DFT results

Crystal; Symmetry; System; Method; Result; experimental value
LaCo3Cu2; P6/mmm; -; PET-OMat-S (machine-learned potential); volume 14.9 Å³/atom; -
4H-tin disulfide; P63mc; ε_biax = +1.5% in the (0001) plane; PBEsol on HSE06 bands+SOC; "spherically averaged electron mobility μn (300 K) 82.38 cm2/V·s; average electron mobility in the strained plane at 300 K 89.25 cm2/V·s; mobility of electrons along the normal to the strained plane at T = 300 K 68.63 cm2/V·s; μh (300 K, directional average) 10.57 cm2/V·s; average hole drift mobility in the plane of strain at 300 K 2.384 cm2/V·s; component of the hole mobility tensor normal to the strained plane at 300 K 26.95 cm2/V·s"; unstrained SnS2 (P-3m1): electron mobility 50 cm²/(V s) (single crystal)
Mg2HfZrAu4; P4/mmm; -; HSEsol+SOC; average DOS within approximately ±0.2 eV of the Fermi level 0.420 states/eV per atom; -
YScZn6; P4/mmm; -; DFT-PBEsol; K0 86 GPa; -
BaCdH2O2At2; Cm; -; DFT-HSE06; volume 25.9 Å³/atom; -
TaRh2; Cmmm; +0.8% biaxial strain in the (001) plane; DFT-HSE06; "average DOS within approximately ±0.2 eV of the Fermi level 0.310 states/eV per atom; ΔE vs. the undeformed cell 2.507 meV atom⁻¹; average in-plane stress (tensile positive) 3.350 GPa"; -
wurtzite indium arsenide; P63mc; -; DFT-PBEsol; volume 28.2 Å³/atom; InAs (F-43m): volume 27.79 Å³/atom (diffraction)
Mg3Hg2ZnTe6; P3m1; -; DFT-HSE06; calculated smallest valence-to-conduction band gap at the same k-point 1.002 eV; -